1. strontium stannate [P4/mbm, No. 127], +0.8% (001) biaxial strain: MACE-MPA-0 (machine-learned potential) volume 13.9 Å³ per atom [experiment: unstrained SrSnO3 (Pnma): volume 13.07 Å³/atom (diffraction)]
2. brookite (titania), +3% (100) biaxial strain: hybrid DFT (HSE06) calculated band gap 4.00 eV [experiment: unstrained TiO2 (brookite, Pbca): band gap 3.2 eV (approximate)]
3. diiron nitride [P3̄1m, No. 162]: DFT (r2SCAN) calculated band gap 0.00 eV
4. ordered Ta₀.₇₅Nb₀.₂₅Co₂ [R3m, No. 160], biaxially strained by +3% in the (0001) plane, cell otherwise fixed: DFT (PBE) density of states within about 0.4 eV of the Fermi level 1.597 states/eV per atom, spin polarisation near the Fermi level -14.66 %, largest spin moment on one atom 0.635 μB, mean in-plane stress, positive in tension 14.25 GPa
5. Hf2VN3 [P-3m1]: DFT (PBEsol) (remark: doubtful) density of states within about 0.2 eV of the Fermi level 0.489 states/eV per atom
6. Ni₂CdBr₆, two-dimensional crystal: DFT-LDA net moment 0.44 μB per atom
7. PbAg₂Ba [R3̄m, No. 166], uniaxial strain ε = -1% along [0001]: DFT (PBEsol) volume 28.6 Å³ per atom
8. Pb₃ZrC₄ [Pm, No. 6], at 3 gigapascals: PET-OMat-S (machine-learned potential) volume 16.9 Å³ per atom